optPBE-vdW run on V3Cr (P4/mmm) (remark: without LO-TO splitting) finished: highest Γ-point phonon frequency = 289 cm-1
PBEsol run on cesium rubidium sodium sulfide CsRbNa2S2 (P4mm, no. 99) finished: static dielectric constant = 9.3
PBEsol+DMFT run on MnAl2S2Se2 (P1, no. 1) finished: computed Eg = 3.41 eV
PBEsol run on Ba2Li3Al intermetallic (Cm, no. 8), lattice fixed to that of Ba2Zn3Al finished: computed Eg = 0.00 eV
PET-OMat-S+D3(BJ) (machine-learned potential) run on InGa5P5As (P3m1) finished: lowest Γ-point phonon frequency excluding acoustic modes (imaginary reported as negative) = 38.37 cm-1, direction-averaged lattice contribution to the thermal conductivity at 300 K = 25.41 W/mK, lattice thermal conductivity perpendicular to the c axis at 300 K = 29.05 W/mK, c-axis κ_lat at 300 K = 18.13 W/mK, directionally averaged lattice thermal conductivity at 300 K without isotope scattering = 26.30 W/mK
r2SCAN run on zinc tantalum oxide Zn3Ta2O8 (Cmce, no. 64) finished: computed Eg = 4.12 eV; vs experimental value: Zn3Ta2O8 (C2/c): band gap = 4.5 eV (powder, UV-Vis diffuse reflectance)
r2SCAN run on Au3GeBi2 (I4/mmm, no. 139) finished: density of states within about 0.2 eV of the Fermi energy = 0.428 states/eV per atom
r2SCAN run on RbZnGaBr6 (P312), on the lattice of RbZnInBr6 finished: lowest Γ-point phonon frequency excluding acoustic modes (imaginary reported as negative) = 42.02 cm-1, mean electronic dielectric constant ε∞ = 3.115, n∞ (orientational average) = 1.765, birefringence n∥ − n⊥ relative to the optic axis = -0.197
GFN1-xTB (tight binding) run on Si5C (P-6m2, no. 187), -3% strain applied along the [1-100] axis finished: density of states within about 0.4 eV of the Fermi energy = 0.167 states/eV per atom, strain energy = 7.106 meV/atom, axial stress under uniaxial loading (tensile positive) = -4.292 GPa
RS-DDH+SOC run on silver indium gallium sulfide Ag2InGaS4 (I-4, no. 82) finished: computed Eg = 1.87 eV
SevenNet-l3i5 (machine-learned potential) run on MoTi3C2Si2 (Pmm2, no. 25) finished: cell volume per atom = 13.3 Å³/atom
rev-vdW-DF2 run on AuSbAs (P3m1, no. 156) (remark: doubtful) finished: Fermi-surface average of vF = 9.030 10⁵ m/s